First-principles data

Formula  Space group  Case  expt.  Method  Remark  Calculated energy gap [eV]
L10 PtPd  -  at the lattice parameters of MnPd  -  DFT-HSE06  -  0.0
monoclinic Rb2YBiS4  P2/m, #10  at p = 4 GPa  -  DFT-HSE06  -  2.8
tetragonal MgNbPd6  P4/mmm, #123  -  -  DFT-PBEsol  -  0.0
rhombohedral YAuS2  R-3m, #166  -  -  DFT (LDA)  -  1.6
HgCd3S3Se  R3m  on the lattice of HgZn3S3Se  -  DFT-r2SCAN  -  0.9
tetragonal IrPt3  I4/mmm, #139  -  -  LDA+SOC  -  0.0
Ca2CoNiN2  Pmmm  -  -  DFT-HSE06  -  0.0
LiMgLaPd2  I-4m2  +1.6% uniaxial strain along [100]  -  LDA (VWN)  -  0.0
tetragonal ordered Si0.1Ge0.9  I-4m2, #119  +1.6% uniaxial deformation along [110]  -  DFT-PBEsol  doubtful: the gap is so narrow that the bands may be crossed or inverted  0.1
orthorhombic PbTi2O5  Pmmn, #59  at p = 1.5 GPa  -  DFT-HSE06  -  3.5
hexagonal CuAlS2  P63/mmc, #194  +2.4% uniaxial deformation along [11-20]  unstrained CuAlS2 (chalcopyrite, I-42d): band gap = 3.49 eV (direct)  vdW-DF-C09  -  1.3
2H-SiC  P63mc  -0.5% uniaxial strain along [11-20]  unstrained SiC (2H, P63mc): band gap = 3.33 eV (indirect, exciton gap)  DFT-r2SCAN  -  2.6
monoclinic CuNbO3  C2/m, #12  -3% equibiaxial strain in (100)  unstrained CuNbO3 (C2/m): band gap = 2.0 eV  DD-RSH-CAM  -  3.1
CuAl2-type Ta2Ni  -  +1.5% equibiaxial strain in (001)  unstrained Ta2Ni (C16, I4/mcm): band gap = 0 eV (a metal, no gap)  DFT-HSE06  -  0.0
magnesite (MgCO3)  R-3c, #167  -1.5% uniaxial deformation along [1-100]  -  ωB97X  -  12.6
hexagonal VCrIr3Mn3  P-6m2, #187  -  -  HISS  -  0.0
orthorhombic BaGe2O3  Imma, #74  -  -  DFT-PBEsol  -  1.1
antifluorite Mg2C  -  -  -  DFT-HSE06  -  1.4
ZrIrPdAl  F-43m  -  -  HSE03  -  0.0
cubic LiZrIrSi  F-43m, #216  -  -  DFT-HSE06  -  2.2
tetragonal NaO4Cl  I-42m, #121  -  -  DFT-HSE06  -  7.8
trigonal Sc3GeTe2  P-3m1, #164  at the lattice parameters of Y3GeTe2  -  DFT-r2SCAN  -  0.0
rhombohedral LaHBrI  R3m, #160  at the lattice parameters of LaFBrI  -  DD-PBE0  -  5.0
monoclinic Al2SSe2  C2/m, #12  -  -  r2SCAN+D3(BJ)  -  2.4